formula & symmetry & case & method & remark & result & experiment \\
\hline
TiVAs & P4/nmm & - & HSE06 & - & calculated E$_g$ 0.00 eV & - \\
Mg$_3$PtAl$_3$Ge$_2$ & P$\bar{6}$2m & - & PBEsol & - & lowest ω$_{opt}$(Γ) (< 0 if imaginary) 105.4 cm⁻¹; phonon contribution to the basal-plane electrical resistivity at 300 K 15.48 μΩ-cm; 300 K lattice-scattering resistivity along c 8.806 μΩ-cm; electron-phonon coupling constant λ 0.205; 300 K electron mean free path 19.88 nm & - \\
NbMo$_2$Ru & Ama2 & - & PBEsol & - & average volume per atom 15.5 Å^3/atom & - \\
AgAlO2 & P63/mmc & +3% uniaxial strain along [0001], other dimensions held & PBEsol & without LO-TO splitting & top zone-centre optical mode 751 cm⁻¹ & unstrained AgAlO2 (3-layer polytype, R-3m): highest zone-centre phonon = 711 cm⁻¹ (powder, Raman) \\
Ca$_2$ScAg$_3$ & P4/mmm & - & GAM & - & DOS within ~0.4 eV of E$_F$ 0.884 states/eV per atom & - \\
NaLiSeO$_4$ & I$\bar{4}$ & - & TASK & - & conduction-band effective mass 1.03 m₀ & - \\
Rb$_2$TiBr$_2$Cl$_4$ & I4/mmm & - & PET-OMAD-S (machine-learned potential) & - & polycrystalline shear modulus in the Voigt-Reuss-Hill approximation 7.19 GPa; polycrystalline Young's modulus (Hill) 18.28 GPa; frequency of the highest optical mode at Γ in the computed cell 330.1 cm⁻¹; energy relative to the composition-weighted average of Rb$_2$TiBr$_6$ and Rb$_2$TiCl$_6$ in their Fm$\bar{3}$m forms 1.646 meV/atom; Poisson's ratio (Voigt–Reuss–Hill average) 0.272; longitudinal wave speed c$_L$ in a polycrystal 2.610 km/s & - \\
Ti$_4$Ru$_3$Al & Pmmm & - & PET-OMat-S (machine-learned potential) & without LO-TO splitting & top zone-centre optical mode 402 cm⁻¹ & - \\
ruthenium dinitride (RuN$_2$) & Pnnm & at p = 6 GPa & PBEsol & - & cell parameter a 4.045 Å; b-axis length 4.833 Å; c-axis lattice parameter 2.651 Å; ρ 8.273 g/cm³; mean nearest-neighbour distance 1.570 Å; minimum distance from Ru to its nearest neighbors 2.029 Å & RuN2 (Pnnm): a = 4.073, b = 4.888, c = 2.707 Å (on the paper's own axes) \\
hafnium monosulfide (HfS) & I4$_1$md & -3% biaxial (001) strain at constant perpendicular cell length & BEEF-vdW & without LO-TO splitting & top zone-centre optical mode 378 cm⁻¹ & - \\
Ni$_3$In$_2$Ge & P6/mmm & - & OFR2 & - & average volume per atom 15.8 Å^3/atom & - \\
Sc3Ru2Pt & Cmmm & on the lattice of Sc3Ru2Ni & r2SCAN & - & electron-phonon coupling constant λ 0.147; 300 K electron mean free path 25.02 nm & - \\
Mo$_2$WAl & P4/mmm & lattice parameters set to Ti$_2$WAl values & r2SCAN & - & DOS within ~0.2 eV of E$_F$ 1.207 states/eV per atom; ⟨v$_F$⟩ 2.562 10⁵ m/s & - \\
MgLaZn & P-62m & - & r2SCAN & - & B$_0$ 45 GPa & - \\
MgRuIrAl & F$\bar{4}$3m & - & r2SCAN+SOC & - & heat of formation -0.49 eV per atom & - \\
Cu3AlS4 & I-42m & +2.25% uniaxial strain along [001], other dimensions held & PET-MAD-S 1.6 (machine-learned potential) & without LO-TO splitting & top zone-centre optical mode 416 cm⁻¹ & - \\
LuInSe2 & R3m & +1% biaxial strain in the (0001) plane & HSE06 & without LO-TO splitting & top zone-centre optical mode 164 cm⁻¹ & - \\
ordered Cd$_{0.4}$Zn$_{0.6}$S$_{0.4}$Te$_{0.6}$ & R3m & (0001)-plane biaxial strain: +2.4% & HSE06 & without LO-TO splitting & top zone-centre optical mode 309 cm⁻¹ & - \\
Sc2InYN4 & R-3m & - & PET-OMat-S+D3(BJ) (machine-learned potential) & - & heat of formation -1.48 eV per atom & - \\
W$_3$Zn$_2$CdIn$_6$ & Fmmm & - & vdW-DF3-opt2 & - & DOS within ~0.4 eV of E$_F$ 0.310 states/eV per atom & - \\
Sr2ScSbO6 & I4/m & +0.8% biaxial strain in the (110) plane & PBEsol & - & average volume per atom 13.1 Å^3/atom & - \\
zinc antimony nitride (Zn$_2$SbN$_3$) & Cmc2$_1$ & lattice parameters set to Zn$_2$PN$_3$ values & r2SCAN+D3(BJ) & doubtful & average electronic part of the relative permittivity 6.382; n$_{avg}$ (long-wavelength limit, mean over directions) 2.526 & - \\
HfCuIn & P6$_3$/mmc & - & MACE-MPA-0 (machine-learned potential) & - & B$_0$ 110 GPa & - \\
Zn2SSe & P-4m2 & at 4.5 GPa & r2SCAN0 & - & calculated E$_g$ 3.94 eV & - \\